| formula | space group | case | method | result | experiment |
|---|---|---|---|---|---|
| FeB-type lanthanum monosilicide(210) surface | - | - | RPBE | E_ads(N) from RPBE -1.29 eV | - |
| Lu2Pt | P-3m1 | - | r2SCAN meta-GGA | calculated energy band gap 0.00 eV | - |
| lithium magnesium germanate (Li2MgGeO4) | P4_122, tetragonal | - | HSE06 hybrid DFT | calculated energy band gap 6.16 eV | Li2MgGeO4 (orthorhombic Pmn2_1, Pmn21): band gap 5.47 eV (powder, 300 K, diffuse reflectance spectroscopy) |
| Zn3In2S4 | P-4m2, tetragonal | - | r2SCAN+rVV10 | formation enthalpy -0.69 eV/atom | - |
| scheelite-type hafnium germanate | - | - | HSE06 hybrid DFT | calculated minimum direct band gap 6.40 eV | - |
| Ba2CuAs | R-3m, rhombohedral | - | r2SCAN meta-GGA | volume 38.2 Å³/atom | - |
| CsSrHfF7 | Imma, orthorhombic | no spin | r2SCAN meta-GGA | volume 18.5 Å³/atom | - |
| Si: silicon with 2 Si added, structure 41c16b | - | - | Our DFT code (PBEsol) | energy relative to the initial configuration 0.93 eV | - |
| Zr3Si5 contact to 3 × 10²⁰ cm⁻³ doped Si with 3/3 monolayer of Al in atomic plane 1 | - | - | DFT (PBE) | interfacial work of separation 2.09 J/m2 | - |
| Cs4PdPtC4 | P-3m1, trigonal | - | r2SCAN+rVV10 | formation enthalpy -0.10 eV/atom | - |
| MgIn2S4 | Fd-3m | - | HSE06 hybrid DFT | calculated energy band gap 2.75 eV | - |
| Li2ZnSb | F-43m, cubic | - | r2SCAN meta-GGA | formation enthalpy -0.25 eV/atom | - |
| cadmium gallium sulfide (CdGa2S4) | I-4, tetragonal | - | HSE06+D3 | volume 21.8 Å³/atom | volume 22.37 Å³/atom (diffraction) |
| Ni2IrGa2 | Immm, orthorhombic | - | DFT-LDA | volume 12.1 Å³/atom | - |
| Ni4Sb | I4/m, tetragonal | - | r2SCAN meta-GGA | total magnetic moment per atom 0.00 μ_B/atom | - |
| ScRh3B | Pm-3m, cubic | - | r2SCAN+rVV10 | volumetric mass density 8.91 g/cm³; cohesive energy (E_coh) 6.39 eV/atom; electronic DOS g(EF) 0.67 per eV per atom | - |
| YBiO2Br2 | P2_1/m, monoclinic | - | r2SCAN meta-GGA | volume 21.6 Å³/atom | - |
| CaTiBr6 | C2, monoclinic | - | rev-vdW-DF2 | volume 31.1 Å³/atom | - |
| 60 nm of Ge with 3×10²⁰ cm⁻³ Ga on 1×10¹⁷ cm⁻³ Sb, after 200 s at 700 °C | - | - | VASP (LDA) | active dopant conc. (surface) 27.5 10¹⁹ cm⁻³ | - |
| BaTaSbO5 | Pnma | - | r2SCAN meta-GGA | total magnetic moment per atom 0.00 μ_B/atom | - |
| β-zirconium chloronitride | - | - | r2SCAN+D4 | volume 17.5 Å³/atom | volume 17.29 Å³/atom (diffraction) |
| Sr3ScRhO6 | R-3c, rhombohedral | - | DFT-LDA | formation enthalpy -2.96 eV/atom | - |
| NaCaAs | P4/nmm, tetragonal | - | r2SCAN meta-GGA | total magnetic moment per atom 0.00 μ_B/atom | - |
| Os2Pt2Ag | P-3m1, trigonal | face: (0 0 1) | a learned potential, on slabs that it relaxed and DFT didn't | ⟨γ⟩_Wulff (MLIP-relaxed slabs, not DFT-relaxed) 2.32 J/m2; Wulff area fraction of the main facet family from slabs relaxed with a machine-learning potential but not with DFT 36 %; equilibrium crystal shape (ECS) flatness (slabs relaxed by ML potential, not DFT) 1.52; equilibrium crystal shape (ECS) elongation from MLFF-relaxed slabs without DFT relaxation 1; ECS sphericity from MLFF-relaxed slabs without DFT relaxation 0.89; area fraction of {001} facets in the Wulff shape (MLIP-relaxed slabs, no DFT relaxation) 36 % | - |
| Sr2MnIrGe2 | P-4m2, tetragonal | - | r2SCAN meta-GGA | formation enthalpy -0.57 eV/atom | - |
| Rb2PtCl4 | P4/mmm | - | r2SCAN+rVV10 | volume 31.1 Å³/atom | - |
| Ba2MnFeO6 | Fm-3m, cubic | - | r2SCAN+U | volumetric mass density 6.42 g/cm³; energy relative to the most stable decomposition products 85 meV per atom; electronic DOS g(EF) 0.42 per eV per atom | - |
| thorium digermanide (ThGe2) | Cmcm, orthorhombic | (021) facet | r2SCAN meta-GGA | work function 4.24 eV | - |
| Os(0001) at +2% strain, 400 °C, 10000 Pa | - | - | RPBE | min. ΔEex with the 2nd layer 0.00 eV; barrier for the reaction of atomic oxygen with atomic hydrogen 1.67 eV; activation barrier for OH + H 0.86 eV | - |
| Hg3Te2Cl2 | I2_13, cubic | - | HSE06 hybrid DFT | calculated minimum direct band gap 3.01 eV | smallest direct gap 2.82 eV (295 K, absorption edge) |
| NbIO6(0001) surface | P312, trigonal | - | r2SCAN+rVV10 | semilocal ionization energy 9.98 eV; electron affinity Eea calculated with a semilocal XC functional 8.03 eV | - |
| lanthanum oxide bromide (LaOBr) | P4/nmm, tetragonal | - | r2SCAN+D4 | formation enthalpy -3.33 eV/atom | - |